Calculated properties

Formula; Symmetry; Case; observed; Functional; Result
MnRhSbO6; C2/c; -; -; r2SCAN+U; density of electronic states at εF 0.33 per eV per atom
half-Heusler zirconium nickel tin; -; based on the r2SCAN crystal structure; band gap 0.45 eV (half-Heusler, single crystal, optical reflectivity with Kramers-Kronig analysis); G0W0@PBE; computed VBM–CBM gap 0.53 eV
BaSi(PO4)2; C2/m; Pr on Ba's site, in the growth that favours it most; -; r2SCAN with HSE06 band edges; formation energy with the Fermi level at midgap 1.64 eV
CoPd12Cu3; P4/mmm; -; -; r2SCAN + spin-orbit coupling; "magnetic anisotropy energy density 0.30 MJ/m³; anisotropy energy E_ani 0.43 meV per magnetic atom; spin-only saturation magnetization μ₀M_s 0.18 T"
cubic boron arsenide; F-43m, cubic; H at an interstitial site (H_i); -; HSE; "ZPL for capture of a valence-band hole (initial charge state -1) 1.03 eV; relaxation energy for hole capture in charge state -1 0.56 eV; PL peak position for radiative hole capture by the -1 charge state 0.47 eV; spectral width of the emission at room temperature (h⁺ capture, initial q = -1) 0.42 eV"
Ti3Ir2Pt; Cmmm; -; -; r²SCAN; "Ir-site Vzz 7.27 ×10²¹ V/m²; electric field gradient asymmetry η at the iridium nucleus 0.02; Ir quadrupolar coupling constant CQ (absolute value) 143 MHz; Ir NQR frequency ν_NQR (highest line) 71.7 MHz; Pt-site Vzz 5.99 ×10²¹ V/m²; electric field gradient asymmetry η at the platinum nucleus 0.09"
Mg3AgAu; Pm-3m; 197Au Mössbauer spectrum; -; r²SCAN; "quadrupole splitting ΔEQ of Au -0.78 mm/s; Au-site Vzz -7.33 ×10²¹ V/m²; electric field gradient asymmetry η at the gold nucleus 0.00"
rutile hafnium oxide; -; Nb dopant on a Hf site (NbHf); -; r2SCAN with HSE06 band edges; transition level ε(-3/-2) measured down from the CBM 0.26 eV